GGA-PBE run on MgPb2S2Se in Immm, -2.4% biaxial strain in the (001) plane (remark: without LO-TO splitting) finished: highest phonon wavenumber at q = 0 (without LO–TO splitting) = 210 1/cm
PET-OMAD-S (machine-learned potential) run on cubic BTO, +0.75% [110]/[001] shear strain (remark: without LO-TO splitting) finished: highest phonon wavenumber at q = 0 (without LO–TO splitting) = 457 1/cm; vs lab value: unstrained BaTiO3 (P4mm): highest zone-centre phonon = 515 cm⁻¹ (single crystal, Raman)
r²SCAN run on CsVBr3 in P63/mmc, biaxial ε∥ = +4.5%, (10-10) plane (remark: not the ground state; without LO-TO splitting) finished: highest phonon wavenumber at q = 0 (without LO–TO splitting) = 255 1/cm
MACE-MPA-0 (machine-learned potential) run on HfCo3Si4 in Pm (remark: without LO-TO splitting) finished: highest phonon wavenumber at q = 0 (without LO–TO splitting) = 423 1/cm
GGA-PBEsol run on zinc-blende gallium antimonide, under biaxial strain of +1.5% in the (110) plane, other dimensions fixed (remark: without LO-TO splitting) finished: highest phonon wavenumber at q = 0 (without LO–TO splitting) = 219 1/cm; vs lab value: unstrained GaSb (zinc blende, F-43m): highest zone-centre phonon = 225.6 cm⁻¹ (Raman scattering)
Stillinger-Weber (force field) run on ordered Hg0.25Zn0.75S in P-4m2, biaxial ε∥ = -1.2%, (001) plane (remark: without LO-TO splitting) finished: highest phonon wavenumber at q = 0 (without LO–TO splitting) = 464 1/cm
MACE-MPA-0 (machine-learned potential) run on LaFeSc2O6 in I-42m (remark: not the ground state; without LO-TO splitting) finished: highest phonon wavenumber at q = 0 (without LO–TO splitting) = 776 1/cm
EAM (force field) run on Mo6PtAl in P-4m2 (remark: without LO-TO splitting) finished: highest phonon wavenumber at q = 0 (without LO–TO splitting) = 333 1/cm
GGA-PBEsol run on YHg in Pm-3m (remark: without LO-TO splitting) finished: highest phonon wavenumber at q = 0 (without LO–TO splitting) = 102 1/cm
CHGNet 0.3.0 (machine-learned potential) run on ZrNbCN in P4/mmm, -0.5% uniaxial deformation along [001] (remark: without LO-TO splitting) finished: highest phonon wavenumber at q = 0 (without LO–TO splitting) = 460 1/cm
LDA run on NaH in Fm-3m, +2% biaxial strain in the (001) plane, other dimensions held (remark: without LO-TO splitting) finished: highest phonon wavenumber at q = 0 (without LO–TO splitting) = 573 1/cm; vs lab value: unstrained NaH (Fm-3m): highest zone-centre phonon = 500.3 cm⁻¹ (powder, zone-centre TO phonon)
GGA-PBEsol run on CsHClF in Ima2, biaxial ε∥ = -1.5%, (010) plane (remark: without LO-TO splitting) finished: highest phonon wavenumber at q = 0 (without LO–TO splitting) = 2343 1/cm